DFT results

Compound & Symmetry & Case & Method & Remark & Result & experimental value \\
\hline
Zr$_2$S$_2$SeTe & P3m1, trigonal & - & LDA & doubtful & density of states within about 0.4 eV of the Fermi level 0.205 states/eV per atom & - \\
ThZn$_2$ & P6/mmm, hexagonal & - & r²SCAN+SOC & - & density of states within about 0.4 eV of the Fermi level 0.854 states/eV per atom & - \\
NbSSe & P-6m2 & - & optB88-vdW & doubtful & density of states within about 0.4 eV of the Fermi level 0.700 states/eV per atom & - \\
CuNi & P4/nmm, tetragonal & 2/2 SL & GGA-PBE & - & density of states within about 0.4 eV of the Fermi level 0.995 states/eV per atom; spin polarisation near the Fermi level -39.56 %; largest spin moment on one atom 0.389 μB; Drude plasma energy (mean over directions) 5.378 eV; Drude plasma energy (in the basal plane) 5.541 eV; Drude plasma energy (along c) 5.036 eV & - \\
CoNiSi$_4$ & R-3m, rhombohedral & - & GGA-PBEsol & - & density of states within about 0.4 eV of the Fermi level 0.183 states/eV per atom & - \\
Hf$_2$ZrCBN & Pm, monoclinic & 1/1 SL & GGA-PBE & - & density of states within about 0.4 eV of the Fermi level 0.182 states/eV per atom & - \\
fcc ruthenium & - & - & GGA-PBE & - & density of states within about 0.4 eV of the Fermi level 1.118 states/eV per atom; Drude plasma energy (mean over directions) 10.36 eV; resistivity times mean free path, ρλ (mean over directions) 3.551 10⁻¹⁶ Ω m² & Ru (P63/mmc): product of resistivity and mean free path = 5.06 10⁻¹⁶ Ω m² (film, by Fuchs' model, Fuchs-Sondheimer fit of resistivity against thickness) \\
CoCuAs$_2$P$_2$ & P1, triclinic & 4/4 SL & GGA-PBE & - & density of states within about 0.4 eV of the Fermi level 0.289 states/eV per atom & - \\
Al$_2$MnNi & P4/mmm, tetragonal & - & PBE+D2 & - & density of states within about 0.4 eV of the Fermi level 0.490 states/eV per atom; spin polarisation near the Fermi level -17.32 %; largest spin moment on one atom 2.213 μB & - \\
TaNbMo$_2$S$_8$ & Pm, monoclinic & 2/2 SL & rVV10 & - & density of states within about 0.4 eV of the Fermi level 0.541 states/eV per atom & - \\
TaNbAsP & Imm2 & 1 + 1 superlattice & LDA (VWN) & - & density of states within about 0.4 eV of the Fermi level 0.227 states/eV per atom & - \\
Mn$_6$AgZnCN & P4/mmm, tetragonal & 2/2 SL & GGA-PBEsol & - & density of states within about 0.4 eV of the Fermi level 0.880 states/eV per atom; spin polarisation near the Fermi level -9.68 %; largest spin moment on one atom 3.138 μB & - \\
SrNaInHg & P4/mmm, tetragonal & 2/2 SL & GGA-PBE & - & density of states within about 0.4 eV of the Fermi level 0.655 states/eV per atom & - \\
TaRuRhCo & Pmmm, orthorhombic & - & GGA-PBE & - & density of states within about 0.4 eV of the Fermi level 0.892 states/eV per atom & - \\
SrAl4 & I4/mmm & - & r²SCAN+rVV10 & - & density of states within about 0.4 eV of the Fermi level 0.251 states/eV per atom & - \\
Pd$_2$SiGe & Pmc2$_1$, orthorhombic & 1/1 SL & rVV10 & - & density of states within about 0.4 eV of the Fermi level 0.271 states/eV per atom & - \\
PdAuBi$_8$ & C222, orthorhombic & - & r²SCAN & - & density of states within about 0.4 eV of the Fermi level 0.520 states/eV per atom & - \\
EuIn$_2$Si$_2$ & P4mm, tetragonal & - & GGA-PBEsol & - & density of states within about 0.4 eV of the Fermi level 0.696 states/eV per atom; spin polarisation near the Fermi level 72.32 %; largest spin moment on one atom 6.564 μB & - \\
MnCoAs$_2$P$_2$ & P2/m, monoclinic & 1/1 SL & SCAN & - & density of states within about 0.4 eV of the Fermi level 0.221 states/eV per atom; spin polarisation near the Fermi level -58.68 %; largest spin moment on one atom 0.818 μB & - \\
FeNiB$_2$ & Pmc2$_1$, orthorhombic & 1/1 SL & r²SCAN & doubtful: the average over energy may be far from the value at the Fermi level itself, and can even change the other way & density of states within about 0.4 eV of the Fermi level 0.354 states/eV per atom & - \\
Ag (silver) & - & - & WC & doubtful & density of states within about 0.4 eV of the Fermi level 0.261 states/eV per atom & - \\
TaNbCN & P3m1, trigonal & 2/2 SL & GGA-PBEsol & - & density of states within about 0.4 eV of the Fermi level 0.364 states/eV per atom & - \\
Co3SiGe & P-6m2 & 1 + 1 superlattice & GGA-PBEsol & - & density of states within about 0.4 eV of the Fermi level 0.996 states/eV per atom; spin polarisation near the Fermi level -34.20 %; largest spin moment on one atom 0.752 μB & - \\
W$_3$Re & P2/m, monoclinic & - & revPBE & - & density of states within about 0.4 eV of the Fermi level 0.679 states/eV per atom & - \\
HfTiZr$_2$N$_4$ & P-6m2, hexagonal & 2/2 SL & GGA-PBE & - & density of states within about 0.4 eV of the Fermi level 0.296 states/eV per atom & - \\
Lu$_2$Au$_2$SnGe & P3m1, trigonal & 1/1 SL & optB88-vdW & - & density of states within about 0.4 eV of the Fermi level 0.181 states/eV per atom & - \\
Hf$_2$N (dihafnium nitride) & P4$_2$/mnm, tetragonal & - & r²SCAN+rVV10 & - & density of states within about 0.4 eV of the Fermi level 0.373 states/eV per atom & - \\
Hf$_4$CN$_3$ & C2/m, monoclinic & - & vdW-DF-cx & - & density of states within about 0.4 eV of the Fermi level 0.258 states/eV per atom & - \\
VCr & P4/mmm & 3 + 3 superlattice & LDA & - & density of states within about 0.4 eV of the Fermi level 0.818 states/eV per atom & - \\
HfZrTi2Nb2N6 & P3m1 & 1 + 1 superlattice & LDA (VWN) & - & density of states within about 0.4 eV of the Fermi level 0.396 states/eV per atom & - \\
FeRuSiP & Pm, monoclinic & 1/1 SL & GGA-PBE & - & density of states within about 0.4 eV of the Fermi level 0.574 states/eV per atom; spin polarisation near the Fermi level -16.69 %; largest spin moment on one atom 0.710 μB & - \\
NiPtFe2 & P4/mmm & 1 + 1 superlattice & PW91 & - & density of states within about 0.4 eV of the Fermi level 0.772 states/eV per atom; spin polarisation near the Fermi level -52.96 %; largest spin moment on one atom 2.908 μB & - \\